First-principles data

| crystal | symmetry | system | theory | result | experiment |
|---|---|---|---|---|---|
| BaTl$_{4}$SBr$_{4}$ | No. 87 | - | DFT-r2SCAN | net spin moment 0.0 Bohr magnetons per atom | - |
| He2FeSiF6 | I4/mmm, tetragonal | - | PBEsol+U+V (U and V by linear response) | DFT+U+V bandgap E$_{g}$ (PBEsol functional) 6.22 eV | - |
| MnSbO$_{4}$ | No. 109 | - | DFT-r2SCAN | maximum local magnetic moment 3.42 μB; energy by which FM order is favored over the best competing order 55.8 meV per magnetic atom | - |
| LuTeBr | No. 123 | - | DFT-HSE06 | calculated electronic band gap 1.1 eV | - |
| RuCa$_{2}$O$_{3}$Cl | No. 7 | - | r2SCAN+rVV10 | cell volume per atom 14 Å³ per atom | - |
| GaTl$_{3}$Na$_{2}$O$_{4}$ | No. 1 | - | DFT-r2SCAN | cell volume per atom 19 Å³ per atom | - |
| FeMn$_{2}$MoB$_{4}$ | No. 6 | - | DFT-r2SCAN | net spin moment 0.9 Bohr magnetons per atom | - |
| MnNa$_{2}$SO$_{4}$F$_{2}$ | No. 11 | - | the learned potential PET-OMATPES, at its own relaxed structure and not DFT's | volume after relaxation with a machine learning potential 12.36 Å³ per atom; MLFF-predicted E$_{form}$ after MLFF relaxation -2.243 eV per atom; machine-learned force field energy above the hull of competing phases at MLFF-optimised geometries 21 meV atom⁻¹ | - |
| Ag$_{3}$PS$_{4}$ | No. 31 | - | DFT-HSE06 | calculated electronic band gap 2.2 eV | band gap = 2.43 eV (powder, diffuse reflectance) |
| Au$_{4}$Tl$_{2}$S$_{3}$ | No. 59 | - | DFT-r2SCAN | calculated electronic band gap 1.3 eV | Au4Tl2S3 (phase not stated): band gap = 1.63 eV (direct) |
| tetragonal BiOBr | - | temperature: 300, carriers: electrons, doping: 19 | strained cells' stresses (r2SCAN+rVV10) | longitudinal modulus C$_{L}$ as entered in AMSET 80 GPa | - |
| InZnPS | No. 24 | - | DFT-r2SCAN | net spin moment 0.0 Bohr magnetons per atom | - |
| LaFeO3 | R-3 | - | r2SCAN+U | B$_{0}$ 140 GPa | LaFeO3 (Pnma): bulk modulus = 170 GPa (powder, 290 K, high-pressure neutron diffraction to 5.5 GPa) |
| Li2SiTeO6 | Pnn2 | - | DFT-r2SCAN | high-frequency dielectric constant ε$_{∞}$ (r2SCAN) 3.43 | - |
| Eu$_{2}$SrCl$_{6}$ | No. 71 | - | DFT-r2SCAN | ρ 3.96 g/cm3; E$_{hull}$ (compound itself excluded from the hull) 6 meV atom⁻¹; cohesive energy of the solid 4.33 eV per atom | - |
| RbSbTe$_{2}$ | No. 166 | - | r2SCAN+rVV10 | ρ 5.21 g/cm3; E$_{hull}$ (compound itself excluded from the hull) -3 meV atom⁻¹; cohesive energy of the solid 2.76 eV per atom | - |
| CoZnF$_{6}$ | No. 148 | - | r2SCAN+U | maximum local magnetic moment 0.93 μB; magnetisation μ$_{0M}$ 0.00 T; energy by which FM order is favored over the best competing order -1 meV per magnetic atom | - |
| Nb$_{3}$IrS$_{6}$ | No. 182 | - | DFT-r2SCAN | E$_{f}$ -1.1 eV per atom | - |
| V$_{2}$ZrCeGe$_{2}$ | No. 11 | - | DFT-PBE | E$_{f}$ -0.6 eV per atom | - |
| BaC$_{2}$ | No. 123 | - | DFT-r2SCAN | E$_{f}$ 0.1 eV per atom | BaC2 (I4/mmm): formation enthalpy = -17.7 kcal/mol, or -0.256 eV/atom (298 K) |
| AuBiS$_{2}$ | No. 11 | - | r2SCAN+rVV10 | net spin moment 0.0 Bohr magnetons per atom | - |
| β-HgO$_{2}$ | - | - | r2SCAN+rVV10 | cell volume per atom 15 Å³ per atom | volume = 14.62 Å³/atom (diffraction) |
| PdNa$_{2}$As$_{2}$ | No. 14 | - | r2SCAN+rVV10 | net spin moment 0.0 Bohr magnetons per atom | - |
| CsTl4AlS4 | I-4 | - | r2SCAN+rVV10 | E$_{f}$ -0.8 eV per atom | - |
| AcAuSn | F-43m | - | r2SCAN+rVV10 | ρ 9.94 g/cm3; E$_{hull}$ (compound itself excluded from the hull) 72 meV atom⁻¹; cohesive energy of the solid 4.57 eV per atom | - |
| W$_{2}$BiNaO$_{8}$ | No. 82 | - | DFT-r2SCAN | net spin moment 0.0 Bohr magnetons per atom | - |
| V$_{2}$CaO$_{5}$ | No. 15 | - | DFT-r2SCAN | ρ 3.78 g/cm3; E$_{hull}$ (compound itself excluded from the hull) 13 meV atom⁻¹; cohesive energy of the solid 6.11 eV per atom; density of states at the Fermi energy 0.26 per eV per atom | - |
| rutile NbO$_{2}$ | - | - | DFT-r2SCAN | ε$_{p}$ of occupied O states -5.69 eV | - |
| FeBaO$_{2}$ | No. 42 | - | r2SCAN+U | net spin moment 0.0 Bohr magnetons per atom | - |
| MnP-type NiSi | - | - | the RPA on formation and cohesion (on PBEsol's orbitals) | RPA formation energy -0.41 eV per atom | formation enthalpy = -0.447 eV/atom |
| SnCaO$_{2}$F$_{2}$ | No. 14 | - | r2SCAN+rVV10 | net spin moment 0.0 Bohr magnetons per atom | - |
| alpha-SnSe | No. 62 | - | DFT-r2SCAN | calculated electronic band gap 0.3 eV | band gap = 0.88 eV (polycrystal, 95% dense, UV-Vis-NIR reflectance) |